With r2SCAN+rVV10, we obtain for an unsupported 6-cation-layer Hf0.5Zr0.5O2 (100) slab cleaved from the antipolar Pbca phase (indexed using lattice parameters 10.0, 5.2 and 5.1 Å, alternating planes of hafnium and zirconium, uptake of 1 H2O per 27 Å² cell on each face) (remark: not checked against measurements) a Δd_1,2/d_bulk (cation layers counted from the surface, average of both surfaces) of -0.5 %, a Δd_2,3/d_bulk (cation layers counted from the surface, average of both surfaces) of 0.0 % and a Δd_3,4/d_bulk (cation layers counted from the surface, average of both surfaces) of -0.3 %.
Calculations on wurtzite GaN ((0001) film at -2% biaxial strain, lowest unconstrained path found for polarization reversal in 48 formula units) with r2SCAN+rVV10 yield a cell volume per cation at the saddle point of 22.42 Å³, an axial ratio c/a at the transition state of 1.716 and a computed band-gap energy (at the transition state) of 2.44 eV.
Calculations on boron-doped wurtzite AlN (8.33% of cation sites) ((0001) film, in-plane biaxial strain -3%, a single quasi-random Al44B4N48 configuration, best (lowest) unconstrained path found for reversing P in 48 f.u.) with r²SCAN (remark: not checked against measurements) yield a ferroelectric switching barrier of 88.1 meV per formula unit.
With rev-vdW-DF2, we obtain for Ta(CH2)(CH3)2Cl2 surface species on a TaSi2(10-12) slab with silicon termination a q_Bader(ads) of -1.74 e, a Δφ on adsorption at 1.53 nm² per adsorbate of -0.09 eV and a highest adsorbate normal-mode frequency (harmonic approximation) of 3019 1/cm.
With r2SCAN-D4//ωB97X-D3(BJ), we obtain for gaseous Ir(MeCp) (name: (methylcyclopentadienyl)iridium) (remark: not checked against measurements; an electronic state is unsure) an ionization energy without geometry relaxation of 6.50 eV.
With harmonic transition-state theory on RPBE//rev-vdW-DF2, we obtain for the reaction Ir(MeCp)(chd)* + O* → Ir(cyclo[CH2CHCHCHCHCH])(MeCp)* + OH* on Ir(111) precovered with 5.0 O per nm² (1.61 nm² cell, chd: 1,3-cyclohexadiene) (remark: may be too fast, as any rise to the separated fragments isn't counted) a lg(kf/s⁻¹) at 200 °C, site-normalised, unit coverages of 6.0, a lg(kf/s⁻¹) at 300 °C, site-normalised, unit coverages of 7.3 and a lg(kf/s⁻¹) at 400 °C, site-normalised, unit coverages of 8.3.
Calculations on the reaction aniline → C6H6N* + H* (by C-H scission, on the surface's metal atoms) on W(110), with half a layer of O in threefold hollows (2×1) (1.13 nm² cell, gas at 10 Pa) with transition-state theory on rev-vdW-DF2//r2SCAN+rVV10 (remark: this method missed its lab check on sticking probabilities; assumes that the H is carried off) yield a log10 of the net turnover frequency in s⁻¹ at 150 °C, neglecting competing reactions of 1.0, a log10 of the net turnover frequency in s⁻¹ at 250 °C, neglecting competing reactions of 0.6, a log10 of the net turnover frequency in s⁻¹ at 350 °C, neglecting competing reactions of 0.3 and a log10 of the net turnover frequency in s⁻¹ at 450 °C, neglecting competing reactions of 0.2.
With r²SCAN, we obtain for titanium carbosilicide (space group P6_3/mmc) a bulk modulus B of 193 GPa. As measured, Ti3SiC2 (P63/mmc) has a bulk modulus of 206 GPa (diamond-anvil cell XRD).
Calculations on a zinc-on-carbon substitution in 4H-carborundum (polytype 4H, C h-site, defect charge +1, spin 2S = 3) with GGA-PBEsol (remark: its small supercell probably lowers the symmetry; from a small supercell, whose images affect the defect strongly) yield a d_Zn–Si (3 nearest Si) of 2.19 angstrom, a harmonic zinc–silicon stretch constant for the 3 closest silicon atoms of 11.2 eV/Å², a distance between Zn and its 4th closest Si neighbour of 2.20 angstrom and a Zn–Si stretching force constant for the 4th nearest Si atom of 10.3 eV/Å².
Calculations on an isolated system of one neutral carbon atom and one neutral rhodium atom (lowest state found, impact parameter b = 0, vs. Ecm) with scalar-relativistic ωB97M-V (remark: not checked against measurements) yield a closest-approach distance at 1 eV of 1.223 angstrom, a closest-approach distance at 3 eV of 1.188 angstrom, a closest-approach distance at 10 eV of 1.103 angstrom, a closest-approach distance at 30 eV of 0.973 angstrom, a closest-approach distance at 100 eV of 0.791 angstrom and a closest-approach distance at 300 eV of 0.610 angstrom.
With RPBE//rev-vdW-DF2, we obtain for the splitting of CH2CHN(CH2)CH2* into CH2CHNCH2* and CH2* on the NiSi2(111) surface with silicon as the outermost layer an activation barrier relative to the adsorbed reactant of 1.39 eV.
With HSE06 ΔSCF on r2SCAN+rVV10 geometries, we obtain for a C atom (bonded to H, N and C; one of 2 alike) of intact adsorbed pyridine on clean (-111)-oriented monoclinic ZrO2 surface (adsorbed at an areal density of 0.75/nm²) (remark: not checked against measurements) a core-level C 1s binding-energy shift (relative to C bonded to H, N and C in gaseous pyridine) of 0.05 eV.